With G₀W₀@r²SCAN, we obtain for Zn4SeS3 (space group R3m) (start: r²SCAN) a smallest direct quasiparticle gap from G0W0 on top of r2SCAN of 3.10 eV and a lowest direct bandgap relative to the fundamental bandgap (one-shot GW from r2SCAN) of 0.00 eV.
With G₀W₀@r²SCAN, we obtain for YScN2 (space group R-3m) (start: r²SCAN) a smallest direct quasiparticle gap from G0W0 on top of r2SCAN of 1.74 eV and a lowest direct bandgap relative to the fundamental bandgap (one-shot GW from r2SCAN) of 0.71 eV.
With G₀W₀@r²SCAN, we obtain for Ag2Ta4O11 (space group R-3c) (start: r²SCAN) a smallest direct quasiparticle gap from G0W0 on top of r2SCAN of 4.37 eV and a lowest direct bandgap relative to the fundamental bandgap (one-shot GW from r2SCAN) of 0.07 eV. In experiments on it, the band gap is 3.9 eV (powder).